crystal & symmetry & observed & method & formation enthalpy [eV atom⁻¹] \\
\hline
cubic ErPdSb & F$\bar{4}$3m & - & PET-OMat-S (machine-learned potential) & -1.1 \\
monoclinic GePb$_{4}$C & Cm & - & mBEEF & 0.5 \\
YBr3 & R-3 & formation enthalpy = -845.6 kJ/mol (298 K, solution calorimetry in 4 N HX) & HSE06+D3(BJ) & -2.3 \\
rhombohedral Zr$_{3}$Te$_{4}$ & R$\bar{3}$m & - & vdW-DF3-opt1 & -0.7 \\
BaSn2F6 & Immm & - & PET-MAD-S 1.6 (machine-learned potential) & -2.9 \\
monoclinic Ti$_{2}$V$_{2}$N$_{3}$ & C2/m & - & DFT-r2SCAN & -1.5 \\
monoclinic CuAl$_{3}$ & P2$_{1}$/m & - & PET-MAD-S 1.6 (machine-learned potential) & -0.1 \\
trigonal TiWSSe$_{3}$ & P3m1 & - & RPA@r2SCAN & -0.8 \\